Calculated properties

According to LDA, Ru₂Si (P6̄2m) (remark: doubtful: it includes the strain energy of another functional's geometry) has a heat of formation of -0.28 eV/atom.
At the rVV10 level, GaSbSe₄ (P4̄2c) (using the GaPSe₄ cell parameters) (remark: without LO-TO splitting) shows a top zone-centre optical mode of 282 cm-1.
According to HSE06+D3(BJ), WSSe (P3̄m1) ((0001) in-plane biaxial strain of -0.8%) has a calculated lowest direct bandgap of 2.238 eV. When WSSe (alloy, P63/mmc) is measured, the optical gap is 1.77 eV (1 layer, micro-photoluminescence peak).
At the PBEsol level, GaPTe₂Se₂ (P1) shows a heat of formation of -0.12 eV/atom.